{"formula": "Ba2ZnTeO6", "sg": "Fm-3m", "experiment": "Ba2ZnTeO6 (12-layer polytype, R-3m): band gap = 3.52 eV (powder, UV-visible absorption)", "xc": "GW (G0W0 from r2SCAN)", "theoretical bandgap energy [eV]": 3.11}
{"formula": "Ba5MgAu2", "sg": "I4/mcm", "xc": "r2SCAN", "net spin moment [μ_B/atom]": 0.01}
{"formula": "W3CrB4", "sg": "Amm2", "xc": "r2SCAN", "unsigned on-site spin magnetic moment (Cr, w/ SOC) [Bohr magnetons]": 1.83, "total spin magnetization with SOC [μB per formula unit]": 1.86}
{"formula": "VSnSb", "sg": "Fmmm", "xc": "r2SCAN", "average Bader volume of V [Å^3]": 12.7, "average Bader volume of Sn [Å^3]": 23.9, "average Bader volume of Sb [Å^3]": 25.7}
{"formula": "Ir3S4", "sg": "C2/m", "xc": "r2SCAN", "bulk resistivity times mean free path along the axis where the product is largest [×10⁻¹⁶ Ω m²]": 89.4}
{"formula": "Ti2Nb2C3", "sg": "C2/m", "xc": "r2SCAN", "electric field gradient Vzz at Ti [×10²¹ V/m²]": 2.08, "quadrupole asymmetry parameter for titanium": 0.23, "magnitude of CQ(Ti) [MHz]": 12.4, "highest zero-field quadrupole resonance frequency of the Ti nuclei [MHz]": 2.65, "electric field gradient Vzz at Nb [×10²¹ V/m²]": -8.83, "quadrupole asymmetry parameter for niobium": 0.23}
{"formula": "KLiNp2Cl8", "sg": "P-1", "xc": "r2SCAN+U", "magnitude of CQ(Li) [MHz]": 0.114, "highest zero-field quadrupole resonance frequency of the Li nuclei [MHz]": 0.058}
{"formula": "CaCu2As2", "sg": "I4/mmm", "xc": "r2SCAN", "bulk resistivity times mean free path along the axis where the product is largest [×10⁻¹⁶ Ω m²]": 19.2}
{"formula": "Cu3SiS4", "sg": "Pmn2_1", "xc": "r2SCAN", "spectral width of the hyperbolic regime [eV]": 0.00, "mean ε2 over 800–2500 nm (interband only, no Drude term)": 5.6}
{"formula": "Ti2Ni2Zn3", "sg": "R-3m", "xc": "r2SCAN", "ε2^inter(3 eV)": 14, "ε2^inter(5 eV)": 9.9}
{"formula": "Mg3Au4Sn", "sg": "Im-3m", "xc": "r2SCAN", "average Bader volume of Mg [Å^3]": 5.9, "average Bader volume of Au [Å^3]": 27.9, "average Bader volume of Sn [Å^3]": 18.2}
{"formula": "CsAgCrCl6", "sg": "C2", "xc": "r2SCAN+U+rVV10", "average partial charge on cesium by Bader partitioning [e]": 0.90, "average partial charge on silver by Bader partitioning [e]": 0.86, "average partial charge on chromium by Bader partitioning [e]": 1.68, "average partial charge on chlorine by Bader partitioning [e]": -0.57}
{"formula": "CaGeSe2", "sg": "P2_1/m", "xc": "r2SCAN+rVV10 shifted to the HSE06 gap", "refractive index at 35° from [001] at a wavelength of 589 nm": 3.44, "refractive index n at 16° from [100] (λ = 589 nm)": 3.78, "refractive index along the b axis at 589 nm": 4.85}
{"formula": "Ca3Co(CN)3", "sg": "P6_3/m", "xc": "HSE06", "theoretical minimum vertical gap between the valence and conduction bands [eV]": 2.01, "theoretical SOC-corrected band gap [eV]": 1.68}
{"formula": "TiTa2S6", "sg": "C2/m", "xc": "HSE06", "theoretical bandgap energy [eV]": 0.00}
{"formula": "BaSr5Ca6", "sg": "Immm", "xc": "r2SCAN", "NN Sr–Ca separation [Å]": 4.09, "NN Ba–Sr separation [Å]": 4.17}